Simulation summary

- PdCrSb2 (space group P-3m1): DFT (PBEsol) density of states within about 0.2 eV of the Fermi energy 0.657 states/eV per atom, average band velocity magnitude at EF 5.153 10⁵ m/s, spin polarisation near the Fermi level -8.16 %, highest spin moment of any atom 2.887 μ_B
- SnSi2CGe2 (1 0 0) (space group Imm2), d_slab = 7.7 Å: WC (remark: doubtful) density of states within about 0.2 eV of the Fermi energy 0.230 states/eV per atom
- InAlO3 (space group R3m), (11-20) surface, 6.6 Å film: HSEsol calculated VBM–CBM gap 3.00 eV
- NbMoS4 (space group C2/m): SevenNet-l3i5 (machine-learned potential) (remark: doubtful: it includes the strain energy of another functional's geometry) heat of formation -0.91 eV/atom
- Cu2O (space group Pn-3m), (111) surface, 4.9 Å film: PBE+U+D3(BJ) ionization energy 5.00 eV; vs lab value: ionisation energy 5.78 eV ((111) face, 90 K, 6 eV laser photoemission)
- Hg3O2Cl2 (0 0 1) (space group P21/c), d_slab = 9.6 Å: HSE06@PBE (remark: doubtful: the cells may differ in a second way, such as a distortion that only some of them made, so their differences needn't come from the stated change) calculated VBM–CBM gap 3.17 eV
- chalcopyrite MgSiAs2, neutral vacancy on the As sublattice, 32 atoms/cell: SCAN cell spin magnetic moment 1 μ_B, highest spin moment of any atom 0.112 μ_B
- CuBi (11-20) (space group P63/mmc), d_slab = 6.5 Å: PET-OMAD-S (machine-learned potential) surface energy per unit area 0.72 J/m^2
- B20 MnSi (0 0 1) (space group P213), d_slab = 4.5 Å: BLYP magnetization M 1.06 Bohr magnetons per atom
- In8AlGaP6As4 (space group P1): DFT (r2SCAN) (remark: doubtful: it includes the strain energy of another functional's geometry) mixing energy relative to In4GaP3As2 and In4AlP3As2 in the Cm structure 0.165 meV atom⁻¹
- Mo2S3Se (space group Cm): r²SCAN+D3(BJ) calculated minimum direct energy gap 1.605 eV
- Na3PaF8 (space group I4/mmm), Sr substitutional on Na (site 1 of 2), site fraction 1/6: DFT (PBEsol) ΔE_sub -1.94 eV
- Al2GaP2As (11-20) (space group P3m1), d_slab = 5.9 Å: optB88-vdW ionization energy 5.66 eV
- HfZr2N3 (space group I4/mmm), C substitutional on N (next to 4 Hf and 2 Zr), C doping level: 16.7%: DFT (r2SCAN) density of states within about 0.4 eV of the Fermi energy 0.278 states/eV per atom
- InGaAs2 (space group P3m1), (11-20) surface, 8.4 Å film: hybrid DFT (HSE06) ionization energy 5.50 eV
- ZrVS4 (space group Pc): MACE-MPA-0 (machine-learned potential) Hill-averaged shear modulus GH 29.05 GPa, E_Hill 78.14 GPa, frequency of the highest optical mode at Γ in the computed cell 324.5 cm-1, Poisson's ratio from the Hill-averaged bulk and shear moduli 0.345, polycrystalline longitudinal sound velocity 5.457 km/s, vt (polycrystal) 2.657 km/s
- NiCuAl (space group I4mm): DFT (PBEsol) elastic stiffness constant C44 117.8 GPa
- ThCo2Si2 (space group I4/mmm): DFT (r2SCAN) density of states within about 0.2 eV of the Fermi energy 0.578 states/eV per atom, spin polarisation near the Fermi level 21.72 %, highest spin moment of any atom 0.714 μ_B
- Ge2BiSb3Te8 (space group Pm): PET-MAD-S 1.6 (machine-learned potential) (remark: doubtful: it includes the strain energy of another functional's geometry) heat of formation -0.12 eV/atom
- rhombohedral In2O3 (0001), d_slab = 7.4 Å: CHGNet 0.3.0 (machine-learned potential) surface energy per unit area 0.75 J/m^2
- HfSiC2 (space group P3m1), As substituting for C (next to 1 Si), 1 in 16: PBE0 calculated gap between the highest occupied and lowest unoccupied levels 1.069 eV, cell spin magnetic moment 1 μ_B, highest spin moment of any atom 0.142 μ_B
- TlInZr2O6 (space group Amm2): PBE0@PBE calculated VBM–CBM gap 4.70 eV
- ScAlN2 (space group R-3m): DFT (PBEsol) calculated VBM–CBM gap 0.69 eV
- NaBiTi2O6 (space group R3), Sb substitutional on Ti (3-fold site), site fraction 1/8: DFT (PBEsol) cell spin magnetic moment 0.926 μ_B, highest spin moment of any atom 0.089 μ_B
- InP: PBEsol+D3 bulk elastic modulus 70 GPa; vs lab value: bulk modulus 71.1 GPa (zincblende, ultrasonic)
- AgFeO2 (space group R-3m), Mn substituting for Fe, 25% Mn: revTPSS density of states within about 0.4 eV of the Fermi energy 0.480 states/eV per atom, spin polarisation near the Fermi level -79.79 %, cell spin magnetic moment 5.132 μ_B, highest spin moment of any atom 2.591 μ_B
- InAlBi2 (0 1 0) (space group Amm2), d_slab = 9.1 Å: DFT (PBEsol) density of states within about 0.2 eV of the Fermi energy 0.630 states/eV per atom
- MnFeCo (space group P3m1): SevenNet-0 (machine-learned potential) Hill-averaged shear modulus GH 76.49 GPa, E_Hill 213.1 GPa, elastic stiffness constant C11 611.5 GPa, elastic stiffness constant C12 372.5 GPa, elastic stiffness constant C13 193.7 GPa, elastic stiffness constant C33 396.8 GPa
- Ga2AlAs3 (0 1 0) (space group Imm2), d_slab = 12.1 Å: PBE+D3(BJ) ionization energy 5.05 eV
- LuTlPI (space group R3m): HSE06@PBE calculated minimum direct energy gap 3.112 eV
- Zr2As3Se (space group P4mm), neutral vacancy on the As sublattice (5-fold site), vs. pure elements, 24 atoms/cell: SevenNet-l3i5 (machine-learned potential) formation enthalpy 2.01 eV
- α-SnO (space group P4/nmm), neutral interstitial Li atom, -0.75% biaxial (001) strain, 32-atom supercell, O-rich conditions: DFT (r2SCAN) (remark: doubtful: it includes the strain energy of another functional's geometry) formation enthalpy 0.47 eV